We ran r²SCAN on tetragonal In₂MgZr₂ (P4/mbm, no. 127) and found that its mean atomic volume is 22.8 A^3/atom.
We ran r²SCAN on monoclinic Bi₂B₈O₁₅ (bismuth octaborate) (P2₁, no. 4) and found that its mean atomic volume is 12.1 A^3/atom. As measured, it has a volume of 11.91 Å³/atom (293 K, diffraction).
When orthorhombic MoN₄Sr₃ (Pmn2₁, no. 31) is calculated with r²SCAN, the mean atomic volume is 19.3 A^3/atom. Measurements on MoN4Sr3 (C2/c) find a volume of 18.70 Å³/atom (293 K, diffraction).
We ran r²SCAN on monoclinic CuGa₃Ir (C2/m, no. 12) and found that its mean atomic volume is 15.4 A^3/atom.
When monoclinic Bi₄PaScSr₂ (P2/m, no. 10) is calculated with r2SCAN+rVV10, the mean atomic volume is 33.6 A^3/atom.
When CuC2O2N2H10Cl2 (P-1) is calculated with r2SCAN+rVV10, the mean atomic volume is 9.2 A^3/atom. When CuC2O2N2H10Cl2 (P-1) is measured, the volume is 9.59 Å³/atom (150 K, diffraction).
When tetragonal Ge₄HfMn₂O₁₂ (P4/nbm, no. 125) is calculated with r2SCAN+U, the mean atomic volume is 11.9 A^3/atom.
When rhombohedral CsGd(SO₄)₂ (caesium gadolinium sulfate) (R32, no. 155) is calculated with r²SCAN, the mean atomic volume is 17.1 A^3/atom.
We ran r²SCAN on monoclinic Ge₂Mg₃Sr (C2/m, no. 12) and found that its mean atomic volume is 23.3 A^3/atom.
We ran r2SCAN+rVV10 on triclinic Bi₁₀Ca₂O₁₇ (P1, no. 1) and found that its mean atomic volume is 16.7 A^3/atom.
When triclinic MgV₆O₁₄(OH)₂·2H₂O (P1, no. 1) is calculated with r2SCAN+U, the mean atomic volume is 11.3 A^3/atom.
We ran r²SCAN on orthorhombic B₂Mo₂V (Cmmm, no. 65) and found that its mean atomic volume is 10.9 A^3/atom.
When rhombohedral Mn₃Na₃Se₈U (R3̄m, no. 166) is calculated with r²SCAN, the mean atomic volume is 23.7 A^3/atom.
When tetragonal La₅TeZn₂ (I4/mcm, no. 140) is calculated with r²SCAN, the mean atomic volume is 30.8 A^3/atom.
We ran r2SCAN+rVV10 on trigonal Cl₆CsLiPu (P3̄1c, no. 163) and found that its mean atomic volume is 33.2 A^3/atom.
We ran r²SCAN on BaCd2F6 (P-31m) and found that its mean atomic volume is 18.2 A^3/atom.
We ran r2SCAN+rVV10 on monoclinic AsInNa (C2/m, no. 12) and found that its mean atomic volume is 26.5 A^3/atom.
We ran r²SCAN on tetragonal Fe₄GaIr₅ (P4/mmm, no. 123) and found that its mean atomic volume is 13.5 A^3/atom.
When trigonal Cl₆CsKPd (P312, no. 149) is calculated with r2SCAN+rVV10, the mean atomic volume is 34.5 A^3/atom.
We ran r²SCAN on Li5Mg2Ag5 (C2/m) and found that its mean atomic volume is 16.9 A^3/atom.
When monoclinic FeRb₃Se₄ (C2, no. 5) is calculated with r2SCAN+rVV10, the mean atomic volume is 32.8 A^3/atom.
When tetragonal Bi₄Pd₃Sr₂ (I4/mmm, no. 139) is calculated with r2SCAN+rVV10, the mean atomic volume is 26.4 A^3/atom.
We ran r²SCAN on hexagonal HfIn₃Sc₅ (P6₃/mcm, no. 193) and found that its mean atomic volume is 22.7 A^3/atom.
We ran r²SCAN on rhombohedral CaSn₂ (R3̄m, no. 166) and found that its mean atomic volume is 31.5 A^3/atom.
We ran r2SCAN+rVV10 on Na2CaGeCl6 (R3) and found that its mean atomic volume is 25.2 A^3/atom.
When hexagonal SbSn₃Zr₅ (P6₃/mcm, no. 193) is calculated with r²SCAN, the mean atomic volume is 22.4 A^3/atom.
When orthorhombic Ag₂In₄Sr (Pnma, no. 62) is calculated with r²SCAN, the mean atomic volume is 24.4 A^3/atom.
When Fe4Ir2GaGe (P-4m2) is calculated with r²SCAN, the mean atomic volume is 12.9 A^3/atom.
We ran r2SCAN+rVV10 on orthorhombic Ir₂NiSe₅ (Cmcm, no. 63) and found that its mean atomic volume is 20.9 A^3/atom.
We ran r²SCAN on trigonal F₆IrLiNa (P3̄1c, no. 163) and found that its mean atomic volume is 12.6 A^3/atom.
When monoclinic K₂B₁₂F₁₂·2H₂O (P2₁/c, no. 14) is calculated with r²SCAN, the mean atomic volume is 11.5 A^3/atom. In the lab, it shows a volume of 11.50 Å³/atom (110 K, diffraction).
We ran r²SCAN on monoclinic HfP₄ScZr₂ (P2/m, no. 10) and found that its mean atomic volume is 18.4 A^3/atom.